First-principles data

Formula, Space group, System, Functional, Remark, Result, observed
tin dioxide, "Fd-3m, No. 227", -, DFT (LDA), -, computed smallest direct gap 1.883 eV, SnO2 (P42/mnm): band gap = 3.5 eV (approximate)
Li3AuS2, "R32, No. 155", -, SG4, doubtful, hole conductivity effective mass (directional harmonic mean) 2.824 m₀, -
Nb2Co8NiGa, P3m1, -, MACE-MPA-0 (machine-learned potential), -, average volume per atom 12.3 Å3/atom, -
h-boron nitride, -, (0001)-plane biaxial strain: -3%, HSE06@PBE, -, computed smallest direct gap 5.100 eV, "BN (hexagonal (layered), P63/mmc): smallest direct gap = 6.42 eV (film, 300 K, photocurrent excitation spectroscopy)"
HgMg5Se4Te2, "P3m1, No. 156", -, DFT-r2SCAN, -, Hill shear modulus 15.19 GPa; Young's modulus E in the Hill approximation 40.97 GPa; elastic constant C11 66.60 GPa; elastic constant C12 36.78 GPa; elastic constant C13 31.33 GPa, -
Sr3Al2Ge2, "Immm, No. 71", -, DFT-PBEsol, -, computed energy band gap 0.00 eV, -
MnB4, Pnnm, +2.25% uniaxial strain along [100], DFT-r2SCAN, -, computed energy band gap 0.00 eV, -
InAl4AsPSb3, "P1, No. 1", "P1-type order, 60% pairs of dissimilar atoms", DFT-HSE06, -, ΔE relative to the Cm configuration 0.428 meV/atom, -
Mg2GeO4, I-42d, on the lattice of Mg2SiO4, DFT-r2SCAN, -, m_e* 0.37 m₀, -
C28H18N2O2, "P2_1/c, No. 14", at 1.5 GPa, MACE-MPA-0+D3(BJ) (machine-learned potential), without LO-TO splitting, highest Γ-point phonon frequency 3369 cm^-1, "C28H18N2O2 (P21/c) at ambient pressure: highest zone-centre phonon = 3376 cm⁻¹ (powder, infrared absorption in KBr)"
palladium trifluoride, "R-3c, No. 167", (10-10)-plane biaxial strain: +3.6%, DFT-PBEsol, -, average volume per atom 13.6 Å3/atom, unstrained PdF3 (R-3c): volume = 12.78 Å³/atom (diffraction)
Bi3RuSc2O9, "P-3m1, No. 164", fixed Bi3RuFe2O9 cell, DFT-PBEsol, -, net spin moment 0.06 Bohr magnetons per atom, -